Simulation summary

1. Pb$_2$HfSnO$_6$ (space group No. 123): RPBE m$_e$* 0.34 m₀
2. CsSb (space group No. 216): revTPSS calculated bandgap 0.00 eV; vs measured: CsSb (P212121): band gap 0.8 eV
3. SrAl$_4$ (space group No. 139): GGA-PBEsol (remark: without LO-TO splitting) maximum zone-center phonon frequency (no LO-TO splitting) 372 1/cm
4. Nb3Sb (space group Pm-3n), +0.8% biaxial strain in the (001) plane: GGA-PBEsol (remark: doubtful) density of states N(E) averaged over approximately E$_F$ ± 0.2 eV 0.483 states/eV per atom
5. Al$_2$PSb (space group No. 160), at 2 GPa: GGA-PBEsol reciprocal of the direction-averaged inverse hole effective mass 0.231 m₀
6. SnGeO3 (space group C2/c): MACE-MPA-0 (machine-learned potential) V/N 15.5 Å^3/atom
7. GeBi$_2$Ga$_2$Te$_7$ (space group No. 156), at 6 GPa: rev-vdW-DF2 calculated bandgap 0.00 eV
8. CaH$_4$MgO$_4$, freestanding sheet, on the lattice of CaH4CdO4: optB88-vdW electron affinity χ 1.19 eV
9. Ba2LaSbO6 (space group R-3), +0.75% shear strain between [1-100] and [11-20]: r²SCAN calculated bandgap 4.82 eV
10. Zn$_2$SnGeO$_6$ (space group No. 146), +3% uniaxial strain along [0001]: GGA-PBEsol V/N 10.6 Å^3/atom
11. pyrochlore Y2Hf2O7 (space group Fd-3m), +2% uniaxial strain along [001]: SevenNet-0 (machine-learned potential) strain energy E$_s$ 4.153 meV per atom, σ (uniaxial, tension positive) 5.069 GPa
12. Co2PSb (space group P-6m2): LDA density of states N(E) averaged over approximately E$_F$ ± 0.2 eV 0.662 states/eV per atom, average band velocity magnitude at E$_F$ 4.483 10⁵ m/s
13. Mn3O4 (space group I41/amd), +2% biaxial strain in the (100) plane: HSE (remark: not the ground state) net spin moment 1.86 Bohr magnetons per atom; vs measured: unstrained Mn3O4 (body-centred tetragonal, I41/amd): saturation moment per atom 0.264 μB (0 K)
14. Cr$_3$Se$_4$, freestanding sheet: LDA electron work function 5.14 eV
15. Ge$_5$C$_3$ (space group No. 215), -1% uniaxial strain along [001]: GGA-PBE (remark: without LO-TO splitting) maximum zone-center phonon frequency (no LO-TO splitting) 598 1/cm
16. Sn2SSe3 (space group P-3m1), +1% uniaxial strain along [1-100]: GGA-PBE calculated lowest direct bandgap 0.874 eV
17. C15 Laves phase TaV$_2$, -3% biaxial strain in the (001) plane: GGA-PBEsol crystal density 11.01 g/cm3, mean nearest-neighbour distance 2.562 angstrom, minimum first-shell distance around Ta 2.852 angstrom, longest Ta bond length in the first coordination shell 3.029 angstrom, lattice strain perpendicular to the (001) planes 3.634 %
18. La$_2$ScAlO$_6$ (space group No. 123), at 3 GPa: GGA-PBEsol lattice parameter a 3.907 angstrom, lattice parameter c 7.688 angstrom, crystal density 6.308 g/cm3, mean nearest-neighbour distance 2.059 angstrom, Sc-site bond length averaged over the 6 nearest neighbours 1.981 angstrom
19. w-BN: rev-vdW-DF2 V/N 5.9 Å^3/atom; vs measured: BN (F-43m): volume 5.91 Å³/atom (diffraction)
20. CsMgBi (space group P4/nmm): PBEsol+SOC lowest Γ-point phonon frequency excluding acoustic modes (imaginary reported as negative) 43.87 1/cm
21. α-quartz SiO$_2$: GGA-PBEsol Voigt–Reuss–Hill shear modulus 39.49 GPa, polycrystalline Young's modulus (Hill) 82.03 GPa, elastic stiffness coefficient c$_{11}$ 75.02 GPa, elastic stiffness coefficient c$_{12}$ 2.97 GPa, elastic stiffness coefficient c$_{13}$ 5.82 GPa; vs measured: shear modulus 45 GPa (quartz, isotropic polycrystalline average), Young's modulus 76 GPa (quartz, single crystal, whisker, along whisker axis), C11 86.83 GPa (α-quartz), C12 6.99 GPa (quartz, single crystal, constant electric field), C13 11.91 GPa (alpha quartz, single crystal)
22. Hf$_2$TiSe$_6$ (space group No. 164): LDA calculated bandgap 0.00 eV
23. VAsCl (space group No. 38), -2.4% uniaxial strain along [001]: PBE+D3(BJ) net spin moment 0.00 Bohr magnetons per atom
24. In3GaSe4 (space group P3m1): PET-OMat-S+D3(BJ) (machine-learned potential) elastic stiffness coefficient c$_{44}$ 6.58 GPa, ν$_{VRH}$ 0.297
25. SbAsN$_2$, freestanding sheet, +0.75% biaxial strain in its plane: revPBE electron affinity χ 2.87 eV
26. MoW$_3$Se$_6$Te$_2$, freestanding sheet, +2% uniaxial strain in its plane, at right angles to a shortest lattice vector, other dimensions held: GGA-PBE (remark: doubtful) electron affinity χ 3.46 eV
27. W$_5$Co (space group No. 65): GGA-PBEsol lattice parameter a 3.165 angstrom, unit-cell parameter b 13.01 angstrom, lattice parameter c 4.360 angstrom, crystal density 18.10 g/cm3, mean nearest-neighbour distance 2.651 angstrom, minimum first-shell distance around W 2.647 angstrom
28. SrCu2As2 (space group P-3m1): GGA-PBEsol V/N 20.1 Å^3/atom
29. TiNb$_3$C$_2$N$_2$ (space group No. 160), +1.5% uniaxial strain along [11-20]: PET-OMat-S (machine-learned potential) V/N 11.0 Å^3/atom
30. V$_2$O$_5$ (space group No. 55): GGA-PBE crystal density 2.946 g/cm3, mean nearest-neighbour distance 1.703 angstrom, lattice parameter a 5.282 angstrom, unit-cell parameter b 11.87 angstrom, lattice parameter c 3.270 angstrom, V-site bond length averaged over the 5 nearest neighbours 1.847 angstrom; vs measured: V2O5 (orthorhombic, Pmmn): density 3.35 g/cm³ (theoretical density)
31. Ca2P (space group R-3m), -1% biaxial strain in the (0001) plane: PBE+D3(BJ) density of states N(E) averaged over approximately E$_F$ ± 0.2 eV 0.644 states/eV per atom, average band velocity magnitude at E$_F$ 2.882 10⁵ m/s, strain energy E$_s$ 1.482 meV per atom, direction-averaged in-plane stress σ$_{ip}$ (positive for tension) -0.734 GPa
32. Pb$_4$Sb$_2$O (space group No. 139), on the lattice of Ca4Sb2O: GGA-PBEsol mean nearest-neighbour distance 2.651 angstrom, average distance from the Pb site to the atoms in its nearest-neighbour shell 2.467 angstrom